Calculated properties

r²SCAN+rVV10 gives BrF3 (Cmc21) a total magnetic moment per atom of 0.00 μB per atom. r²SCAN+rVV10 gives PtSi2O6 (P-1) a formation enthalpy of -2.21 eV atom⁻¹. r²SCAN gives P3N5 (Pna21) a K_0 of 90 GPa. Experiment gives P3N5 (Imm2) a bulk modulus of 130.3 GPa (powder, high-pressure XRD). r²SCAN+U gives Co2GaF7 (P-1) a computed E_g (direct) of 3.58 eV. r²SCAN predicts that the (20-21) surface of LaMn2N2 (P-3m1) has a WF of 3.22 eV. r²SCANh gives AgSbTeO6 (Imma) a computed VBM–CBM gap of 1.65 eV. spin-polarised G0W0@HSE06 gives Ag2Co(SO4)F3 (P1) (start: HSE06) a separation between the conduction band edge and the lowest unoccupied d level in G₀W₀ starting from HSE06 of 0.00 eV. r²SCAN gives Y7B3 (Pmmm) a total magnetic moment per atom of 0.00 μB per atom. r²SCAN+rVV10 predicts that TiNb4Te8 (P63/mmc) has a cell volume per atom of 25.6 Å³/atom. r²SCAN gives Cu3RuO4 (P-1) (remark: the magnetic order is undecided) a largest atomic magnetic moment of 1.04 Bohr magnetons, a magnetic polarization J of 0.00 T, an abs(P(E_F)) of 0.00 % and a FM stabilisation energy against the most favourable competing order of -3 meV per magnetic atom. r²SCAN+rVV10 predicts that AlMoO3(PO4) (P21) has a mass per unit volume of 3.24 g/cm³, an energy relative to the most stable decomposition products of 69 meV atom⁻¹ and a cohesive energy (E_coh) of 5.83 eV atom⁻¹. GGA-PBEsol predicts that Co3ZnAl2 (P4/mmm) has a total magnetic moment per atom of 0.00 μB per atom. r²SCAN gives Ti8C3N2 (C2/m) a mass per unit volume of 4.74 g/cm³, an energy relative to the most stable decomposition products of 17 meV atom⁻¹, a cohesive energy (E_coh) of 6.55 eV atom⁻¹ and a DOS at E_F of 0.44 per eV per atom. HSE gives cubic SrCl2 a computed E_g (direct) of 6.83 eV. In the lab, SrCl2 (Fm-3m) shows a band gap of 7.5 eV (Cl K and L2). r²SCAN gives MgB2O4 (I-4) a K_0 of 179 GPa. r²SCAN predicts that CoNi4Cu (Pmmm) has a mass per unit volume of 9.27 g/cm³, an energy relative to the most stable decomposition products of 47 meV atom⁻¹, a cohesive energy (E_coh) of 4.50 eV atom⁻¹ and a DOS at E_F of 1.22 per eV per atom.